crystal; symmetry; case; method; remark; result; expt.
orthorhombic Cd4Hg2SeSTe4; #21; -; GAM; -; computed E_gap 0.00 eV; -
monoclinic ZrTi2SnS8; #12; -; r2SCAN meta-GGA; -; "a-axis length 12.53 Å; lattice parameter b 7.008 Å; lattice parameter c 7.389 Å; volumetric mass density 3.550 g/cm³; average nearest-neighbor distance ⟨dNN⟩ 2.469 Å; lattice angle β of the conventional cell 125.8 degrees"; -
tetragonal Sc2Ti2Ni7Pd5; #121; -1.5% biaxial strain in the (001) plane; MACE-MPA-0 (machine-learned potential); -; volume per atom 13.6 Å^3/atom; -
SiSn; P3m1; -1.5% biaxial strain in the (0001) plane; GFN1-xTB (tight binding); -; volume per atom 27.0 Å^3/atom; -
monoclinic K2TeBr4I2; #12; -; PET-MAD-S 1.6+D3(BJ) (machine-learned potential); -; "VRH shear modulus G 4.92 GPa; Hill Young's modulus EH 13.25 GPa; Poisson's ratio from the Hill-averaged bulk and shear moduli 0.345; longitudinal sound velocity vl (polycrystalline) 2.290 km s⁻¹; transverse wave speed cT in a polycrystalline solid 1.113 km s⁻¹; θD from the mean sound velocity 112.6 K"; -
orthorhombic Cd6Se4TeS; #21; -; DFT-LDA; -; volume per atom 27.2 Å^3/atom; -
FeIrPtGa; F-43m; -; r2SCAN+rVV10; -; formation enthalpy -0.32 eV atom⁻¹; -
NbMoSe4; P-3m1; -0.75% uniaxial strain along [11-20]; HSE06+D3(BJ); -; DOS near EF (about ±0.4 eV) 0.293 states/eV per atom; -
monoclinic C13H10N4O5; #5; -3% biaxial strain in the (010) plane; HISS; -; computed direct gap Eg,dir 3.371 eV; -
rhombohedral Mg2Cd3S3Te2; #160; -; DFT (PBEsol); without LO-TO splitting; highest phonon wavenumber at q = 0 (without LO–TO splitting) 362 cm^-1; -
cubic scandium mononitride; -; -; MACE-MPA-0 (machine-learned potential); without LO-TO splitting; highest phonon wavenumber at q = 0 (without LO–TO splitting) 288 cm^-1; ScN (Fm-3m): highest zone-centre phonon 340.7 cm⁻¹ (film, spectroscopic ellipsometry)
cubic ScHfAl4; #216; -; RPA@r2SCAN; -; formation enthalpy -0.46 eV atom⁻¹; -
orthorhombic Sc4O; #64; +1.2% shear strain between [001] and [010]; optPBE-vdW; -; DOS near EF (about ±0.2 eV) 1.684 states/eV per atom; -
tetragonal lead(IV) oxide (PbO2); #141; -; r2SCAN+D3(BJ); doubtful: it includes the strain energy of another functional's geometry; formation enthalpy -0.95 eV atom⁻¹; PbO2 (tetragonal, P42/mnm): formation enthalpy -277.4 kJ/mol (298 K)
Sn2SBr2; R-3m; -; DFT-LDA; -; bulk modulus K 35 GPa; -
orthorhombic La2LuSn2; #71; -; HSE06 hybrid DFT; -; bulk modulus K 58 GPa; -
orthorhombic NiAu8In5; #38; -; r2SCAN meta-GGA; -; "volumetric mass density 13.91 g/cm³; average nearest-neighbor distance ⟨dNN⟩ 2.814 Å; a-axis length 4.430 Å; lattice parameter b 3.297 Å; lattice parameter c 36.09 Å; average of the 12 shortest interatomic distances from the Au site 3.008 Å"; -
tetragonal FeNi2Ga; #123; at 7.5 GPa; HSE06 hybrid DFT; -; computed E_gap 0.00 eV; -
tetragonal HfCd; #129; -; HSE06 hybrid DFT; -; "DOS near EF (about ±0.2 eV) 0.357 states/eV per atom; mean carrier speed at the Fermi energy 6.413 10⁵ m/s"; -
monoclinic ScSbSe3; #11; +0.8% biaxial strain in the (001) plane; r2SCAN+D3(BJ); -; electron effective mass m* 0.72 m_0; -
cubic Ag2HfSO6; #225; at 7.5 GPa; HSE06 hybrid DFT; -; electron effective mass m* 0.35 m_0; -
Ba2PbTiO6; Fm-3m; +3% biaxial strain in the (001) plane, other dimensions held; HSE06 hybrid DFT; -; computed direct gap Eg,dir 2.406 eV; -
Cs4Ta3NbO12; Im-3m; -; SevenNet-0 (machine-learned potential); -; minimum optical phonon frequency ω_min at the Γ point (imaginary modes negative) -269.8 cm^-1; -
tetragonal Y2FeAu; #123; -0.75% biaxial strain in the (001) plane; r2SCAN meta-GGA; -; mean carrier speed at the Fermi energy 3.835 10⁵ m/s; -
rhombohedral AlGa3Sb2As2; #160; -; MACE-MPA-0 (machine-learned potential); -; formation enthalpy -0.25 eV atom⁻¹; -
trigonal Rh7Ni2; #162; -; HSE06 hybrid DFT; -; total magnetic moment per atom 0.51 μB per atom; -
tetragonal CeMnFeGe2; #119; -; MACE-MPA-0 (machine-learned potential); -; bulk modulus K 92 GPa; -
tetragonal Mn2CuGa; #123; -; RPA@PBEsol; doubtful: it includes the strain energy of another functional's geometry; formation enthalpy -0.07 eV atom⁻¹; -
hexagonal MoIr7; #187; on the lattice of MoCo7; DFT (PBEsol); -; "average nearest-neighbor distance ⟨dNN⟩ 2.457 Å; average of the 12 shortest interatomic distances from the Ir site 2.477 Å"; -
cubic Pd3Hf; #221; -; r2SCAN meta-GGA; -; volume per atom 15.7 Å^3/atom; Pd3Hf (P63/mmc): volume 15.57 Å³/atom (diffraction)
Ga2STe2; C2/m; -; r2SCAN+D3(BJ); -; "shortest Te–neighbor distance in the first coordination shell 2.663 Å; maximum first-shell bond length around tellurium 2.693 Å"; -
cubic tetramanganese nitride (Mn4N); #221; -; DFT (PBEsol); doubtful; volume per atom 10.0 Å^3/atom; volume 11.57 Å³/atom (diffraction)